Fe$_5$Si [P-3m1, No. 164], biaxial ε$_∥$ = -0.5%, (0001) plane
functional: DFT (PBEsol)
atomic volume: 11 Å3/atom

Ta$_6$PtAl [Pm-3, No. 200]
functional: MACE-MPA-0 (machine-learned potential)
atomic volume: 17 Å3/atom

Nb5Ir [Cmmm], at 8 GPa
functional: DFT (PBEsol)
atomic volume: 16 Å3/atom

ZrIr2Co [P4/mmm], -2.4% biaxial strain in the (100) plane
functional: DFT-LDA
atomic volume: 14 Å3/atom

NbAg$_3$ [Fm-3m, No. 225]
functional: DFT (PBEsol)
atomic volume: 17 Å3/atom

PbSn$_2$HgTe$_4$ [Imma, No. 74], ordered, space group Imma, 46% unlike pairs
functional: DFT (PBEsol)
atomic volume: 31 Å3/atom

NaHg$_2$LaP$_2$ [P-3m1, No. 164]
functional: PET-OMAD-S (machine-learned potential)
remark: doubtful: it relaxed to a cell whose proportions differ from the given one's by over 8%
atomic volume: 22 Å3/atom

V$_6$CrGe [P3, No. 143]
functional: r2SCAN meta-GGA
atomic volume: 13 Å3/atom

MnFe$_2$Ga [P4/mmm, No. 123]
functional: DFT (PBEsol)
atomic volume: 12 Å3/atom

6H-zinc sulfide [P6$_3$mc, No. 186], uniaxially strained by -1.5% along [11-20]
functional: DFT (PBEsol)
atomic volume: 19 Å3/atom
expt.: unstrained ZnS (8-layer polytype, P63mc): volume = 19.71 Å³/atom (diffraction)

Sn$_3$SiC$_6$ [R3m, No. 160]
functional: r2SCAN+rVV10
atomic volume: 13 Å3/atom

Fe6CoAl [P4/mmm]
functional: SevenNet-l3i5 (machine-learned potential)
atomic volume: 12 Å3/atom

Ru$_6$CoCu [Pm-3, No. 200]
functional: SevenNet-l3i5 (machine-learned potential)
atomic volume: 13 Å3/atom

CrIrPd$_6$ [P4/mmm, No. 123]
functional: PET-OMat-S (machine-learned potential)
atomic volume: 15 Å3/atom

C4H12F4O2S2Sn2 [P-1], at 1.5 GPa
functional: r2SCAN+D3(BJ)
atomic volume: 11 Å3/atom
expt.: C4H12F4O2S2Sn2 (P-1) at ambient pressure: volume = 11.90 Å³/atom (100 K, diffraction)

NiAg$_2$CuO$_4$ [P2/m, No. 10], biaxial ε$_∥$ = -0.5%, (001) plane
functional: CHGNet 0.3.0 (machine-learned potential)
atomic volume: 12 Å3/atom

NiPt$_6$In [P4/mmm, No. 123], biaxial ε$_∥$ = +1%, (100) plane
functional: MACE-MPA-0 (machine-learned potential)
atomic volume: 16 Å3/atom

Ba2TlSbO6 [Fm-3m], -4.5% biaxial strain in the (001) plane
functional: r2SCAN meta-GGA
atomic volume: 14 Å3/atom

InCo$_5$S$_8$ [C2/m, No. 12]
functional: DFT (PBEsol)
atomic volume: 15 Å3/atom

NbSn$_3$Se$_6$Te$_2$ [P3m1, No. 156]
functional: optPBE-vdW
atomic volume: 28 Å3/atom

chalcopyrite copper aluminum ditelluride, uniaxially strained by -2.25% along [001]
functional: DFT (PBEsol)
atomic volume: 27 Å3/atom

413 MAX phase Ti$_4$AlN$_3$, biaxial ε$_∥$ = +1.2%, (0001) plane
functional: GFN1-xTB (tight binding)
atomic volume: 10 Å3/atom
expt.: unstrained Ti4AlN3 (P63/mmc): volume = 11.33 Å³/atom (diffraction)

Ba$_5$Hf$_4$O$_{13}$ [I4/mmm, No. 139]
functional: CHGNet 0.3.0 (machine-learned potential)
atomic volume: 16 Å3/atom

InIrLi2 [I4/mmm]
functional: DFT-LDA
atomic volume: 14 Å3/atom
expt.: InIrLi2 (Fm-3m): volume = 17.01 Å³/atom (diffraction)

Rb$_2$GeH$_5$F [I4mm, No. 107]
functional: DFT (PBEsol)
atomic volume: 15 Å3/atom

MoSiGe [P3$_2$12, No. 153], biaxial ε$_∥$ = -1.5%, (11-20) plane
functional: r2SCAN meta-GGA
atomic volume: 14 Å3/atom

W$_3$Se$_2$Te$_4$ [P3m1, No. 156], uniaxially strained by +1.6% along [1-100]
functional: rev-vdW-DF2
atomic volume: 25 Å3/atom

AgBGe$_4$N$_4$ [P-43m, No. 215]
functional: PET-OMAD-S (machine-learned potential)
atomic volume: 30 Å3/atom

LaCuAl$_4$Ge$_2$ [R-3m, No. 166]
functional: BEEF-vdW
atomic volume: 20 Å3/atom

NbV$_4$Au$_5$ [P4/mmm, No. 123]
functional: PET-OMat-S (machine-learned potential)
atomic volume: 16 Å3/atom

Hf$_2$TaS$_2$Se$_4$ [P3m1, No. 156]
functional: r2SCAN+rVV10
atomic volume: 23 Å3/atom

Al$_6$GaP$_4$As$_3$ [R3m, No. 160], biaxial ε$_∥$ = +1.6%, (0001) plane
functional: HSE06 hybrid DFT
atomic volume: 22 Å3/atom